- Ra2ZrTiO6 (space group #225): PBE0 calculated Eg 4.6 eV
- Zr2VIn3 (space group R-3m), on the lattice of Zr2VAl3: r2SCAN lowest zone-centre optic mode frequency (negative when imaginary) 51.90 1/cm
- spinel silicon nitride, +3% biaxial strain in the (111) plane: AM05 cell volume per atom 9 Å3/atom; vs experiment: unstrained Si3N4 (P63/m): volume = 10.39 Å³/atom (200 K, diffraction)
- KAu2P2 (space group #139): PBEsol c33 129.2 GPa, c44 35.11 GPa, orientationally averaged unscreened plasma frequency 4.456 eV, in-plane Drude plasma frequency 4.034 eV, free-carrier plasma energy in the c direction 5.199 eV, product of resistivity and electron mean free path, averaged over directions 19.40 10⁻¹⁶ Ω m²
- Mg2CuSn (space group #123), on the lattice of Mg2AuSn: r2SCAN (remark: doubtful) ⟨vF⟩ 10.42 10⁵ m/s
- CdPb2Zn2Se5 (space group #160): PBEsol heat of formation -0.4 eV/atom
- rock-salt tin arsenide (space group #225), at 4 GPa: PBEsol+SOC DOS within ~0.2 eV of EF 0.299 states/eV per atom, ⟨vF⟩ 15.45 10⁵ m/s
- SiGe (space group #51), +4.5% biaxial strain in the (010) plane, other dimensions held: PBEsol elastic strain energy 48.56 meV atom⁻¹, direction-averaged in-plane stress σip (positive for tension) 7.381 GPa
- Ta2GaC (space group R3m): r2SCAN a-axis length 3.086 Å, lattice constant c 20.56 Å, density 13.03 g cm⁻³, mean nearest-neighbour (NN) spacing 2.332 Å; vs experiment: Ta2GaC (P63/mmc): density = 13.05 g/cm³ (theoretical density from lattice parameters)
- AuCuIn4 (space group #123): HSE06 bulk elastic modulus 65 GPa
- ScPd2Ag (space group P4/mmm): MS2 DOS within ~0.2 eV of EF 0.234 states/eV per atom, ⟨vF⟩ 3.400 10⁵ m/s
- Al2Ga4As3Sb3 (space group #156): PET-OMat-S+D3(BJ) (machine-learned potential) Voigt–Reuss–Hill shear modulus 32.30 GPa, Hill-averaged Young's modulus 81.86 GPa, c11 107.6 GPa, c12 36.92 GPa, c13 30.45 GPa, c33 116.4 GPa